DFT results

| crystal | space group | case | expt. | method | remark | result |
|---|---|---|---|---|---|---|
| Cs₂Ni₂CoS₄ | Fmmm | - | - | LDA+U | - | maximum local spin moment 1.123 Bohr magnetons |
| TiNbZn₂ | P4/mmm | - | - | DFT-PBEsol | - | heat of formation -0.18 eV per atom |
| W2GeP | Cmm2 | - | - | DFT-HSE06 | - | mean atomic volume 14.4 Å³/atom |
| Au₃Zn | Cmmm | - | - | DFT-HSE06 | - | N(E) within ~0.2 eV of EF 0.255 states/eV per atom; ⟨vF⟩ 10.86 10⁵ m/s |
| SrHgSn | P6₃mc | uniaxial [0001] strain of +1% | - | DFT-PBEsol | - | lowest optical-branch frequency at the BZ center (negative for an imaginary mode) 50.43 cm^-1 |
| CdSc₂Ag | P4/mmm | - | - | MS2 | - | mean atomic volume 20.6 Å³/atom |
| Sc₃In₃GaN₇ | R3m | - | - | DFT-PBEsol | - | lowest optical-branch frequency at the BZ center (negative for an imaginary mode) 65.41 cm^-1; mean high-frequency relative permittivity 9.652; isotropically averaged refractive index n(λ → ∞) 3.107 |
| NbAgCu₄ | F4̄3m | - | - | SevenNet-0 (machine-learned potential) | without LO-TO splitting | top zone-centre optical mode 318 cm^-1 |
| NaAlH₄ | Cmcm | keeping the NaGaH₄ lattice | - | DFT-HSE06 | - | calculated E_gap 5.99 eV |
| In₅SnSb₃Te | P1 | uniaxial [010] strain of -1.2% | - | PET-OMat-S (machine-learned potential) | - | mean atomic volume 37.0 Å³/atom |
| tetragonal YNbO₄ | - | - | YNbO4 (C2/c): band gap 4.4 eV (transmittance) | DFT-HSE06 | - | calculated E_gap 5.57 eV |
| Sr₂Ca₄TeSe₅ | C2 | +3.38% shear deformation between [100] and [010] | - | DFT-HSE06 | without LO-TO splitting | top zone-centre optical mode 228 cm^-1 |
| hexagonal close-packed Al | - | uniaxial [0001] strain of -1.6% | unstrained Al (Fm-3m): volume 16.41 Å³/atom (diffraction) | DFT (LDA) | - | mean atomic volume 15.8 Å³/atom |
| Ca₂Mg₃Pd₂ | C2/m | - | - | DFT-r2SCAN | - | lowest optical-branch frequency at the BZ center (negative for an imaginary mode) 75.88 cm^-1 |
| Hf₂GaSb₃ | P4̄m2 | - | - | PET-OMat-S (machine-learned potential) | - | heat of formation -0.43 eV per atom |
| LuNbS₄ | C2/c | - | - | DFT-PBEsol | - | bulk modulus B0 84 GPa |
| PtCu₂Al | P4/mmm | - | - | DFT (LDA) | - | Debye temperature from elastic wave velocities 355.2 K |
| Ba₃Be₃AsP₂H₃ | R3 | - | - | DFT-HSE06 | - | calculated E_gap 2.11 eV |
| Zr₃Te₂ | I4/mmm | - | - | r2SCAN+D3(BJ) | - | N(E) within ~0.2 eV of EF 0.439 states/eV per atom |
| Rb₄H₄TeSSe₂ | Cm | - | - | DFT-PBEsol | - | heat of formation -0.66 eV per atom |
| Ir₂PdGa | P4/mmm | - | - | DFT-PBEsol | doubtful: the cell is unstable against strain in DFT | single-crystal elastic constant C11 453.4 GPa; single-crystal elastic constant C12 89.97 GPa; single-crystal elastic constant C13 241.7 GPa; single-crystal elastic constant C33 328.3 GPa; single-crystal elastic constant C44 169.6 GPa |
| CsRb₃Br₃I | Amm2 | - | - | DFT-r2SCAN | - | static dielectric constant κ 5.3 |
| RbCdIrBr₆ | P312 | - | - | DFT-PBEsol | - | heat of formation -0.94 eV per atom |
| Au3Cu | Pmm2 | - | Au3Cu (Fm-3m): resistivity 2.3 μΩ cm (298 K, disordered, phonon part only) | DFT-PBEsol | - | bulk resistivity at room temperature 4.1 μΩ·cm |
| Zr₂TaSe₄Te₂ | P3m1 | - | - | DFT (LDA) | - | calculated E_gap 0.00 eV |
| Cu4SnSiS6 | Cm | - | Cu2Sn0.5Si0.5S3 (alloy, Cc): band gap 1.4 eV | evGW@r2SCAN | - | calculated E_gap 1.22 eV |
| CaHN | I4mm | keeping the SrHN lattice | - | DFT-r2SCAN | without LO-TO splitting | top zone-centre optical mode 3296 cm^-1 |
| SnO₂ | C2/m | - | SnO2 (P42/mnm): band gap 3.6 eV (bulk) | DFT-HSE06 | - | calculated min. direct gap 3.245 eV |
| LaZn2 | P6/mmm | - | - | LDA+SOC | - | N(E) within ~0.4 eV of EF 0.938 states/eV per atom |
| RaSrSe₂ | R3̄m | - | - | PET-MAD-S 1.6 (machine-learned potential) | - | mean atomic volume 35.3 Å³/atom |
| HfSiCSn | P3m1 | - | - | DFT-PBEsol | doubtful: the cell is unstable against strain in DFT | single-crystal elastic constant C11 154.7 GPa; single-crystal elastic constant C12 73.67 GPa; single-crystal elastic constant C13 50.10 GPa; single-crystal elastic constant C33 290.5 GPa; single-crystal elastic constant C44 -267.1 GPa |
| Ga₆N₂P₃As | P3m1 | under biaxial strain of +3% in the (0001) plane | - | r2SCAN+rVV10+SOC | - | mean atomic volume 18.2 Å³/atom |